Cr3Si-type V3Ni, manganese on the nickel site, substituted fraction x = 1/8 / r2SCAN / cell parameter a 4.636 Å / mean dopant-site bond length (CN = 12) 2.575 Å / lattice volume change on a per-atom basis 0.020 %
GeS2 (I-42d), Rh substituting for Ge, 1 in 10 / r2SCAN / cell parameter a 5.682 Å / unit cell dimension c 8.946 Å / mean dopant-site bond length (CN = 4) 2.231 Å / lattice volume change on a per-atom basis -0.015 %
orthorhombic Ca2VN3 (Cmc21), molybdenum on the vanadium site, substituted fraction x = 1/6 / HSE06 / cell parameter a 11.01 Å / unit cell dimension b 6.410 Å / unit cell dimension c 5.150 Å / mean dopant-site bond length (CN = 4) 1.891 Å / lattice volume change on a per-atom basis 1.085 %
rhombohedral Zr6NO (R-3), sulfur on the nitrogen site, substituted fraction x = 1/4 / r2SCAN / cell parameter a 5.687 Å / unit cell dimension c 15.90 Å / mean dopant-site bond length (CN = 6) 2.460 Å / lattice volume change on a per-atom basis 2.396 %
trigonal Ti6Ta2Mo (P-3) / r2SCAN / cell parameter a 7.937 Å / unit cell dimension c 2.827 Å
tetragonal Pb3O4 (P42/mbc), phosphorus on the lead site (6-fold site), substituted fraction x = 1/12 / r2SCAN / cell parameter a 8.743 Å / unit cell dimension c 6.525 Å / mean dopant-site bond length (CN = 6) 1.745 Å / lattice volume change on a per-atom basis -5.101 %
cubic MnCo2Ge (Fm-3m), copper on the germanium site, substituted fraction x = 1/8 / r2SCAN / cell parameter a 5.688 Å / mean dopant-site bond length (CN = 8) 2.458 Å / lattice volume change on a per-atom basis 0.141 %
cubic CoNiAs (F-43m), copper on the cobalt site, substituted fraction x = 1/8 / r2SCAN (remark: doubtful) / cell parameter a 5.416 Å / mean dopant-site bond length (CN = 4) 2.410 Å / lattice volume change on a per-atom basis 2.735 %
orthorhombic Sc5TiIn6 (Immm) / r2SCAN / cell parameter a 4.461 Å / unit cell dimension b 8.766 Å / unit cell dimension c 13.36 Å / density ρ 6.112 g cm⁻³ / average nearest-neighbour interatomic distance 3.097 Å / minimum nearest-neighbour distance 3.065 Å
monoclinic Ti6O (C2/m), bismuth on the titanium site, substituted fraction x = 1/24 / r2SCAN / cell parameter a 5.050 Å / unit cell dimension b 9.052 Å / unit cell dimension c 4.761 Å / mean distance between the dopant and the closest atom 2.633 Å / lattice volume change on a per-atom basis 2.045 %
Ru3CoAgAl5 (Cm), Pd substituting for Ru (next to 1 Ag, 7 Al, 2 Co and 4 Ru), 1 in 9 / r2SCAN / cell parameter a 14.51 Å / unit cell dimension b 3.091 Å / unit cell dimension c 6.411 Å / mean dopant-site bond length (CN = 14) 2.825 Å / lattice volume change on a per-atom basis 0.799 %
NaSc2BiO6 (R3) / r2SCAN / cell parameter a 5.482 Å / unit cell dimension c 14.69 Å
orthorhombic PdCu5Zn6 (Cmmm) / r2SCAN / cell parameter a 3.838 Å / unit cell dimension b 11.55 Å / unit cell dimension c 6.899 Å / density ρ 8.864 g cm⁻³ / average nearest-neighbour interatomic distance 2.555 Å / minimum nearest-neighbour distance 2.548 Å
Hf2MnB2 (P4/mbm) / r2SCAN / cell parameter a 6.070 Å / unit cell dimension c 3.337 Å
rhombohedral Ga8Al8ON15 (R3m) / r2SCAN / cell parameter a 6.288 Å / unit cell dimension c 30.84 Å
orthorhombic Ag3PS4 (Pmn21) / r2SCAN / cell parameter a 7.617 Å / unit cell dimension b 6.933 Å / unit cell dimension c 6.455 Å / density ρ 4.704 g cm⁻³ / average nearest-neighbour interatomic distance 2.229 Å / mean shortest distance from S to any other atom 2.057 Å; vs experiment: a = 7.647, b = 6.858, c = 6.506 Å (diffraction, on the paper's own axes)
LaOAt, sheet / r2SCAN / cell parameter a 4.190 Å / distance between the outermost atomic planes 6.390 Å
EuHgPb (P63mc) / PBEsol / cell parameter a 4.976 Å / unit cell dimension c 7.777 Å / density ρ 11.15 g cm⁻³ / average nearest-neighbour interatomic distance 3.053 Å / minimum nearest-neighbour distance 2.962 Å
triclinic Ba2CaAl2P4 (P-1), lutetium on the calcium site, substituted fraction x = 1/4 / r2SCAN / cell parameter a 4.059 Å / unit cell dimension b 7.578 Å / unit cell dimension c 7.975 Å / mean dopant-site bond length (CN = 10) 3.062 Å / lattice volume change on a per-atom basis -1.239 %
monoclinic Sr2Ga3 (C2/c), germanium on the gallium site (site 3 of 3), substituted fraction x = 1/18 / r2SCAN / cell parameter a 4.788 Å / unit cell dimension b 26.83 Å / unit cell dimension c 4.317 Å / mean dopant-site bond length (CN = 2) 2.576 Å / lattice volume change on a per-atom basis -0.546 %
RuCoCu, (10-10) film, about 9 Å thick / PBEsol / cell parameter a 2.575 Å / unit cell dimension b 12.42 Å / average nearest-neighbour interatomic distance 2.443 Å / distance between the outermost atomic planes 7.882 Å
famatinite (Cu3SbS4), silver on the antimony site, substituted fraction x = 1/4 / r2SCAN / cell parameter a 5.355 Å / unit cell dimension c 10.69 Å / mean dopant-site bond length (CN = 4) 2.443 Å / lattice volume change on a per-atom basis -1.063 %
CdI2-type HfS2, palladium on the hafnium site, substituted fraction x = 1/9 / r2SCAN+rVV10 / cell parameter a 3.606 Å / unit cell dimension c 5.871 Å / mean dopant-site bond length (CN = 6) 2.439 Å / lattice volume change on a per-atom basis -1.491 %
wurtzite CdTe (P63mc) / r2SCAN / cell parameter a 4.632 Å / unit cell dimension c 7.594 Å; vs experiment: a = 4.57, c = 7.47 Å (hexagonal)
hexagonal MgPbSSe (P-6m2) / r2SCAN / cell parameter a 3.951 Å / unit cell dimension c 13.94 Å
orthorhombic RuN2 (Pnnm), hydrogen on the nitrogen site, substituted fraction x = 1/16 / r2SCAN / cell parameter a 4.071 Å / unit cell dimension b 4.888 Å / unit cell dimension c 2.713 Å / mean distance between the dopant and the closest atom 1.082 Å / lattice volume change on a per-atom basis 0.233 %
trigonal GaAlBP3 (P3m1), sulfur on the phosphorus site (next to 1 B), substituted fraction x = 1/27 / r2SCAN / cell parameter a 3.637 Å / unit cell dimension c 9.117 Å / mean distance between the dopant and the closest atom 2.051 Å / lattice volume change on a per-atom basis -0.467 %
WAl3 (C2/m) / r2SCAN / cell parameter a 16.35 Å / unit cell dimension b 3.610 Å / unit cell dimension c 8.300 Å
monoclinic CaLaFeSnO6 (Pc) / r2SCAN (remark: not the ground state) / cell parameter a 5.548 Å / unit cell dimension b 5.659 Å / unit cell dimension c 9.643 Å
triclinic CdHgZnSe3 (P1) / r2SCAN / cell parameter a 4.212 Å / unit cell dimension b 6.934 Å / unit cell dimension c 11.27 Å
cubic LiCoC4O4 (P-43m), iridium on the cobalt site, substituted fraction x = 1/4 / HSE06 / cell parameter a 5.622 Å / mean dopant-site bond length (CN = 4) 1.886 Å / lattice volume change on a per-atom basis 2.477 %
triclinic Na2Ge3P3 (P-1), tellurium on the phosphorus site (site 3 of 3), substituted fraction x = 1/18 / r2SCAN / cell parameter a 3.630 Å / unit cell dimension b 9.110 Å / unit cell dimension c 11.35 Å / mean dopant-site bond length (CN = 3) 2.706 Å / lattice volume change on a per-atom basis 1.383 %